DFT-PBE predicts that CdY4As4S [No. 160] has a lattice constant a of 4.518 Å, a lattice constant c of 55.28 Å, a density of 4.077 g/cm³ and a mean distance to the nearest neighbour of 2.717 Å.

DFT-PBEsol gives EuTe [Fm-3m] (-1% uniaxial strain along [111]) (remark: doubtful) a density of states within about 0.2 eV of the Fermi level of 0.732 states/eV per atom and a spin polarisation near the Fermi level of 83.22 %.

rVV10 gives TiPbCl6 [No. 51] a formation energy of -1.3 eV/atom.

DFT-PBEsol gives Fe4TiCa [No. 216] (on the lattice of CaZrFe4) (remark: doubtful) a magnetic moment of 0.9 μB/atom.

In the lab, WNaO3 (Pm-3m) shows a volume of 11.50 Å³/atom (diffraction). DFT-r2SCAN predicts that perovskite WNaO3 has a volume of 12 Å³/atom.

DFT-PBEsol gives full-Heusler Ru2MnSi (remark: not the ground state; without LO-TO splitting) a highest zone-center phonon of 308 cm-1.

DFT-r2SCAN predicts that a sheet of MoSe2 (+1% biaxial strain in its plane) has an electron affinity of 4.2 eV.

DFT-r2SCAN predicts that Cu5MgO6 [No. 156] has a calculated band gap of 0.0 eV.

DFT-PBE predicts that a 2D sheet of PtSnSe4 has a formation energy of -0.4 eV/atom.

DFT (LDA) predicts that spinel Ti2MgO4 (at 2.5 GPa) has a density of states within about 0.4 eV of the Fermi level of 0.544 states/eV per atom.

DFT-r2SCAN predicts that lanthanum lutetium oxide [No. 167] has a volume of 15 Å³/atom.

DFT-PBE predicts that Ti5C2N3 [No. 139] (-1% biaxial strain in the (110) plane) has a density of states within about 0.2 eV of the Fermi level of 0.328 states/eV per atom, an energy relative to the unstrained cell of 3.845 meV/atom and a mean in-plane stress, positive in tension of -6.619 GPa.

HSE06@PBE gives CdPbSe2 [No. 156] a calculated band gap of 1.4 eV.

DFT-r2SCAN gives Ag3SeS2 [No. 123] a density of states within about 0.2 eV of the Fermi level of 0.559 states/eV per atom.

DFT-r2SCAN gives Mo5NbN6 [No. 12] (+3% uniaxial strain along [001]) a lattice constant a of 12.45 Å, a lattice constant b of 2.840 Å, a lattice constant c of 7.789 Å, a density of 8.816 g/cm³, a mean distance to the nearest neighbour of 2.162 Å and a shortest distance from Mo to its first shell of neighbours of 2.142 Å.

DFT-PBEsol gives Ga3In3NAs5 [No. 6] (-0.8% uniaxial strain along [001]) a volume of 23 Å³/atom.

DFT-PBE gives Fe2BiSbO6 [No. 8] (+1% biaxial strain in the (100) plane) a largest spin moment on one atom of 3.932 μB, an energy relative to the unstrained cell of 0.768 meV/atom and a mean in-plane stress, positive in tension of 1.169 GPa.

HSE06@PBE predicts that Zn2CdMgO4 [No. 6] (+3.6% uniaxial strain along [010], other dimensions held) has a calculated smallest direct gap of 2.271 eV.

HSEsol gives a 2D sheet of SnNiO2Cl2 a calculated band gap of 1.7 eV.

WC predicts that CoAl3 [P4/mmm] (+1.6% biaxial strain in the (001) plane) has a density of states within about 0.2 eV of the Fermi level of 0.494 states/eV per atom and a mean Fermi velocity of 5.346 10⁵ m/s.

Experimentally, unstrained SnTe (Fm-3m) has a density of 6.44 g/cm³. DFT-r2SCAN predicts that rock salt tin monotelluride [No. 225] (+2.4% uniaxial strain along [110]) has a density of 6.268 g/cm³, a mean distance to the nearest neighbour of 3.184 Å, a shortest distance from Sn to its first shell of neighbours of 3.184 Å, a longest distance from Sn to its first shell of neighbours of 3.202 Å and a mean transverse strain of -0.825 %.

PBE0@PBE predicts that Ga2Mg4O7 [No. 194] (at 8 GPa) has a calculated band gap of 5.2 eV.

LDA (VWN) gives indium [No. 166] a density of states within about 0.4 eV of the Fermi level of 0.458 states/eV per atom.

DFT (LDA) gives Cu2Pt [No. 164] (remark: doubtful: it includes the strain energy of another functional's geometry) a formation energy of -0.1 eV/atom.